PBEsol run on Cu3Au-type InPt₃ finished: V/N = 15.9 A^3/atom; vs measured: volume = 15.86 Å³/atom (diffraction)
LDA run on ZrP2 (P6/mmm) finished: V/N = 15.7 A^3/atom; vs measured: ZrP2 (Pnma): volume = 16.69 Å³/atom (diffraction)